Calculated properties

triclinic C8H9NOSe (space group P-1, #2), at 1.5 GPa
functional: rVV10
volume per atom: 9.2 Å³ per atom

monoclinic HfVO4 (space group C2/m, #12), +0.8% biaxial strain in the (001) plane
functional: HSE06
volume per atom: 13.0 Å³ per atom

trigonal ScNb3C2P2 (space group P3m1, #156), +1% uniaxial strain along [1-100]
functional: PET-OMAD-S (machine-learned potential)
volume per atom: 13.7 Å³ per atom

trigonal Nb3TiB2Sn2 (space group P3m1, #156)
functional: HSE06
volume per atom: 16.1 Å³ per atom

RhMn (space group Pm-3m)
functional: PBEsol
volume per atom: 13.5 Å³ per atom
expt.: volume = 14.20 Å³/atom (diffraction)

Hf4Co2NiPt (space group Pmm2)
functional: PET-OMat-S (machine-learned potential)
volume per atom: 16.8 Å³ per atom

rhombohedral B5P2BiSb2 (space group R3m, #160)
functional: PBEsol
volume per atom: 15.8 Å³ per atom

tetragonal NaZnBiSb (space group I4/mmm, #139)
functional: PET-OMat-S (machine-learned potential)
volume per atom: 28.0 Å³ per atom